DFT (PBE) gives Ti<sub>2</sub>TaCo<sub>3</sub>Ge<sub>3</sub> in Amm2 a density of states within about 0.2 eV of the Fermi level of 0.758 states/eV per atom, a spin polarisation near the Fermi level of 4.36 % and a largest spin moment on one atom of 0.534 μB.
PET-OMat-S (machine-learned potential) predicts that Cr<sub>2</sub>VWMn<sub>4</sub> in R-3m has a formation energy of 0.0 eV/atom.
DFT (PBE) gives Ga<sub>2</sub>CS in R3m (uniaxially strained by +2% along [0001]) a hole mass (harmonic mean over directions) of 0.295 m_e, an energy relative to the unstrained cell of 1.571 meV/atom and a uniaxial stress, positive in tension of 1.423 GPa.
PBE+D3(BJ) predicts that MgSn<sub>3</sub>Cd<sub>2</sub>O<sub>6</sub> in P4mm (at 1.5 gigapascals) has a volume of 16 Å³/atom.
MACE-MPA-0 (machine-learned potential) predicts that BaAl<sub>2</sub>HfO<sub>6</sub> in R32 has a formation energy of -3.0 eV/atom.
revPBE gives GeZnO<sub>2</sub> in P3m1 a formation energy of -1.0 eV/atom.
PBE+D3(BJ) gives Hf<sub>5</sub>S<sub>6</sub>Se<sub>4</sub> in P3m1 (-2% isotropic strain within the (0001) plane) a volume of 22 Å³/atom.
PET-MAD-S 1.6 (machine-learned potential) gives α-Ti (-1.6% isotropic strain within the (10-10) plane) a volume of 17 Å³/atom. In the lab, unstrained Ti (P63/mmc) shows a volume of 17.64 Å³/atom (diffraction).